Calculated properties

SrC2 (space group P3121, trigonal) was studied in a search for surface states (r2SCAN), where its theoretical reach of empty surface states into the gap equals 0.00 eV, its theoretical reach of filled surface states into the gap equals 0.25 eV and its theoretical part of the gap that surface states fill equals 0.25 eV.
Mg3Zn3Te3Se2S (space group P3m1, trigonal) was studied in HSE06, where its volume equals 27.1 Å³ per atom.
Within r2SCAN+rVV10, SrY3Si4 (space group P-1, triclinic) (remark: the magnetic order is undecided) is found to have a net magnetic moment of 0.06 μB per atom.
the Au4Ti3O8 (11-20) surface (space group R-3m, rhombohedral) was studied in r2SCAN (remark: may be polar), where its surface energy equals 0.85 J/m².
Within r2SCAN+U+rVV10, the (111) surface of Ni(NO3)2 (space group Pa-3) is found to have an ionization potential of 7.98 eV.
Within r2SCAN, Cu2AsSe3 (space group Fdd2, orthorhombic) is found to have a density of 5.46 g/cm³, an energy above competing phases of 60 meV/atom, a cohesive energy of 3.17 eV/atom and a states at Fermi level of 0.62 per eV per atom.
the Ti2Ni3Sb3 (010) surface (space group Imm2, orthorhombic) (slab: large) was studied in r2SCAN, where its adsorption energy of H by r2SCAN equals -1.13 eV, its adsorption energy of N by r2SCAN equals -1.37 eV and its adsorption energy of H less that of N by r2SCAN equals 0.25 eV.
MgHfO3 (space group Pnma, orthorhombic) was studied in r2SCAN, where its density equals 7.39 g/cm³, its energy above competing phases equals 108 meV/atom and its cohesive energy equals 6.68 eV/atom.
NbOF3 (space group Imm2) was studied in r2SCAN, where its formation energy equals -3.19 eV per atom.
Nb2O5 (space group C2/c) was studied in HSE06, where its theoretical least direct gap equals 4.41 eV and its theoretical band gap with spin-orbit coupling equals 3.60 eV. Experiment gives Nb2O5 (orthorhombic, Pbam) a band gap of 3.5 eV. Experiment gives Nb2O5 (phase not stated) a band gap of 3.4 eV (n-type).
Within r2SCAN+rVV10, Li3Zr2Ir4Te12 (space group Pm) is found to have a volume of 24.5 Å³ per atom.
Within r2SCAN, the Er5Pd2Cu2 (001) surface (space group I4/mmm, tetragonal) is found to have a surface energy of 0.95 J/m².
TcIrAl3 (space group Cmcm) was studied in r2SCAN, where its volume equals 13.8 Å³ per atom.
FeCo2C (space group P-3m1) was studied in r2SCAN, where its net magnetic moment equals 0.00 μB per atom.
Within r2SCAN, the Co5Si (112) surface (space group P4/mmm, tetragonal) is found to have a surface energy of 2.18 J/m².
LiSn2Te3 (space group P4/mmm) was studied in r2SCAN+rVV10, where its density equals 5.98 g/cm³, its energy above competing phases equals 48 meV/atom, its cohesive energy equals 3.12 eV/atom and its states at Fermi level equals 0.46 per eV per atom.
IrTaO4 (space group I41md) was studied in r2SCAN, where its formation energy equals -2.06 eV per atom.
Cs2PtTe2 (space group Immm) was studied in r2SCAN+rVV10, where its formation energy equals -0.98 eV per atom.
Within r2SCAN, the Sc8As4S3 (001) surface (space group C2/m, monoclinic) (remark: on the Sc4As3 side of (001), nearest to Sc) is found to have a barrier to splitting adsorbed H2 in r2SCAN of 0.23 eV, a barrier to splitting gaseous H2 in r2SCAN of 0.07 eV, an energy of H2's fragments side by side in r2SCAN of -1.11 eV and a transition-state energy for splitting H2 in r2SCAN of 0.07 eV.
MnFeAl4 (space group P4/mmm, tetragonal) was studied in r2SCAN, where its formation energy equals -0.23 eV per atom.
Within r2SCAN, BaCu (space group P63/mmc, hexagonal) is found to have a volume of 35.9 Å³ per atom.
Within HSE06, Eu4WO7 (space group P21) is found to have a net magnetic moment of 2.33 μB per atom.
Within r2SCAN, the Cu2InAlSe3S (1-10) surface (space group P1, triclinic) is found to have a surface energy of 0.46 J/m².
Ti11Mo5N15 (space group P4mm, tetragonal) was studied in r2SCAN, where its volume equals 9.8 Å³ per atom.
Ba2YIn2O3 (space group P4/nmm, tetragonal) was studied in r2SCAN, where its density equals 5.91 g/cm³, its energy above competing phases equals 33 meV/atom, its cohesive energy equals 5.07 eV/atom and its states at Fermi level equals 0.08 per eV per atom.
Mg5Ga6SnSe9S6 (space group P31m, trigonal) was studied in HSE06+D3, where its theoretical band gap with spin-orbit coupling equals 0.58 eV, its density equals 4.42 g/cm³ and its energy above competing phases equals 41 meV/atom.
Ca2MgScAlSiS8 (space group P21/m, monoclinic) was studied in r2SCAN, where its shear modulus equals 24 GPa and its Young's modulus equals 63 GPa.
Within r2SCAN+rVV10, Ta8PdCu (space group P4/m, tetragonal) (spin polarization neglected) is found to have a theoretical band gap of 0.00 eV.
Within r2SCAN, Be4TeO7 (space group F-43m) is found to have a volume of 9.1 Å³ per atom. When Be4TeO7 (F-43m) is measured, the volume is 9.06 Å³/atom (diffraction).
Ag3In2(AsO4)3 (space group R-3c, rhombohedral) was studied in HSE06, where its formation energy equals -1.12 eV per atom.
Within HSE06, Sr7Sn23Sb2O32 (space group P1, triclinic) is found to have a volume of 19.0 Å³ per atom.
the CsSr3Mg7Al9N16 (3-10) surface (space group P1, triclinic) was studied in r2SCAN (remark: may be polar), where its surface energy equals 1.27 J/m².